Simulation summary

KTi₂CP (space group No. 99) was studied in DFT-r2SCAN, where its lowest zone-centre optic mode frequency (negative when imaginary) equals 85.16 cm⁻¹.

Within EAM (force field), B2 nickel monoaluminide ((110)-plane biaxial strain: -1.6%) is found to have a lowest zone-centre optic mode frequency (negative when imaginary) of 318.8 cm⁻¹.

Within optB88-vdW, 2H-tungsten(IV) selenide is found to have a lowest zone-centre optic mode frequency (negative when imaginary) of 23.11 cm⁻¹.

Within DFT-PBE, SrCl2 (space group P42/mnm) (on the lattice of CaCl2) is found to have a lowest zone-centre optic mode frequency (negative when imaginary) of -67.99 cm⁻¹, an ε∞ (isotropic average) of 2.770, an isotropically averaged refractive index n(λ → ∞) of 1.664 and a birefringence (ne − no) of 0.027. In experiments on unstrained SrCl2 (Fm-3m), the refractive index is 1.6. In experiments on unstrained SrCl2 (fluorite, Fm-3m), the electronic permittivity is 2.72.

Within SevenNet-0 (machine-learned potential), Sc₂GeSiO₇ (space group No. 8) is found to have a lowest zone-centre optic mode frequency (negative when imaginary) of 91.30 cm⁻¹.

Within PET-OMat-S (machine-learned potential), Pd2GeSi (space group Pm) is found to have a lowest zone-centre optic mode frequency (negative when imaginary) of 69.98 cm⁻¹.

NaAuO (space group Cmme) was studied in DFT-PBEsol, where its lowest zone-centre optic mode frequency (negative when imaginary) equals 27.50 cm⁻¹.

willemite-II trisilicon tetranitride ((111)-plane biaxial strain: +3%) was studied in DFT-PBE, where its lowest zone-centre optic mode frequency (negative when imaginary) equals 275.1 cm⁻¹ and its ε∞ (isotropic average) equals 4.838. In experiments on unstrained Si3N4 (P63/m), the electronic permittivity is 4.

Within MACE-MPA-0+D3(BJ) (machine-learned potential), ScPb₂NbO₆ (scandium lead niobium oxide) (space group No. 25) is found to have a lowest zone-centre optic mode frequency (negative when imaginary) of -96.23 cm⁻¹.

NaLuS2 (space group R-3m) was studied in DFT-PBE, where its lowest zone-centre optic mode frequency (negative when imaginary) equals 113.0 cm⁻¹.

Within PET-MAD-S 1.6 (machine-learned potential), Cu3N (space group Pm-3m) (-3.6% uniaxial strain along [001], other dimensions held) is found to have a lowest zone-centre optic mode frequency (negative when imaginary) of 62.88 cm⁻¹.

Within SevenNet-0 (machine-learned potential), InGa3As4 (space group Amm2) is found to have a lowest zone-centre optic mode frequency (negative when imaginary) of 52.23 cm⁻¹.

Within vdW-DF-cx, hexagonal trisodium antimonide (under uniaxial strain of +2% in the [11̄00] direction) is found to have a lowest zone-centre optic mode frequency (negative when imaginary) of 43.07 cm⁻¹.

cubic caesium hexafluoroaluminate (under uniaxial strain of -0.5% in the [110] direction) was studied in DFT-r2SCAN, where its lowest zone-centre optic mode frequency (negative when imaginary) equals -35.56 cm⁻¹, its ε∞ (isotropic average) equals 2.208 and its isotropically averaged refractive index n(λ → ∞) equals 1.486.

ordered Cd₀.₂₅Zn₀.₇₅Te (space group No. 156) ((0001)-plane biaxial strain: -2.4%) was studied in DFT-PBEsol, where its lowest zone-centre optic mode frequency (negative when imaginary) equals 27.16 cm⁻¹.

Within optB86b-vdW, LiGa (space group Fd-3m) is found to have a lowest zone-centre optic mode frequency (negative when imaginary) of 167.1 cm⁻¹.

titanium orthosilicate (TiSiO₄) (space group No. 46) was studied in rigid-ion Morse (force field), where its lowest zone-centre optic mode frequency (negative when imaginary) equals -35.08 cm⁻¹.

Within PET-MAD-S 1.6 (machine-learned potential), a sheet of PbSb2Te4 is found to have a lowest zone-centre optic mode frequency (negative when imaginary) of 29.56 cm⁻¹.

2H-WSSe was studied in GFN1-xTB (tight binding), where its lowest zone-centre optic mode frequency (negative when imaginary) equals 23.45 cm⁻¹.

Within PET-OMat-S (machine-learned potential), Sc₆Cr₂CN (space group No. 225) is found to have a lowest zone-centre optic mode frequency (negative when imaginary) of -68.66 cm⁻¹.

intermetallic MnFe₂Pt₃ (space group No. 10) was studied in PET-OMat-S (machine-learned potential), where its lowest zone-centre optic mode frequency (negative when imaginary) equals 57.62 cm⁻¹.

Within PET-OMAD-S (machine-learned potential), YScAlN₃ (yttrium scandium aluminum nitride) (space group No. 156) is found to have a lowest zone-centre optic mode frequency (negative when imaginary) of 142.3 cm⁻¹.

Within PET-OMat-S (machine-learned potential), Na₂HfVO₄ (sodium hafnium vanadium oxide) (space group No. 123) is found to have a lowest zone-centre optic mode frequency (negative when imaginary) of -179.4 cm⁻¹.

NiSi2 (space group Fm-3m) was studied in DFT-PBE, where its lowest zone-centre optic mode frequency (negative when imaginary) equals 296.2 cm⁻¹.